First-principles data

Calculations on Sn2S3Se [Cm] (Cm order with 33% unlike pairs) with r²SCAN+rVV10 yield an E_form of -0.56 eV atom⁻¹.
With GGA-PBEsol, we obtain for CGe3Si4 [Amm2, orthorhombic] (uniaxial strain ε = -1% along [010]) a calculated E_gap of 0.00 eV.
With GGA-PBEsol, we obtain for YGa5Al2O12 [R3] a V/N of 10.0 A^3/atom.
Calculations on Hg5STe4 [R3m, rhombohedral] with Stillinger-Weber (force field) yield a V/N of 31.7 A^3/atom.
With GGA-PBE, we obtain for HfMoSi4W2 [Pmmm, orthorhombic] (at 10 GPa) an electronic density of states near the Fermi level (within about 0.2 eV) of 0.524 states/eV per atom.
Calculations on Heusler AuCuZn2 [Fm-3m, cubic] with GGA-PBE yield an electronic density of states near the Fermi level (within about 0.2 eV) of 0.245 states/eV per atom and a Fermi velocity averaged over the Fermi surface of 13.64 10⁵ m/s.
With GGA-PBEsol, we obtain for spinel Co2CuS4 an electronic density of states near the Fermi level (within about 0.4 eV) of 0.507 states/eV per atom.
Calculations on TiNi2Al [Fm-3m] with EAM (force field) yield a B0 of 106 GPa.
With LDA, we obtain for Ge3O8Si [Immm, orthorhombic] (at 1.5 GPa) a calculated E_gap of 2.07 eV.
With PBE+D3, we obtain for gray antimony (Sb) (+1% (0001) biaxial strain) (remark: without LO-TO splitting) a highest optical phonon frequency at Γ of 142 cm⁻¹. Experimentally, unstrained Sb (rhombohedral beta-antimony, R-3m) has a highest zone-centre phonon of 150.1 cm⁻¹ (Raman microscopy).
Calculations on BaBi2O9V2 [Cmc21, orthorhombic] with PBE+U yield an E_form of -2.29 eV atom⁻¹.
With GGA-PBEsol, we obtain for LiAgCS3 [Cc] a calculated E_gap of 0.96 eV.
With HSE06@PBE, we obtain for Na3BS3 [C2/c] (+3% shear strain between [001] and [010]) a calculated E_gap of 3.67 eV.
Calculations on PbSeTeZn [P3m1, trigonal] (fixed PbCdSeTe cell) with PBE0@PBE yield a calculated E_gap of 1.61 eV.
Calculations on Ir3Pa [Pm-3m, cubic] with r²SCAN yield a calculated E_gap of 0.00 eV.
Calculations on CuBiS2 [P3m1] (at 2 GPa) with GGA-PBEsol yield an electronic density of states near the Fermi level (within about 0.2 eV) of 0.563 states/eV per atom and a Fermi velocity averaged over the Fermi surface of 4.068 10⁵ m/s.